Computed values

Q: What does LDA+SOC give for rock-salt RbH (Fm-3m, cubic)?
A: The calculated energy band gap is 2.49 eV.
In experiments on it, the band gap is 4.91 eV (powder, optical transmission).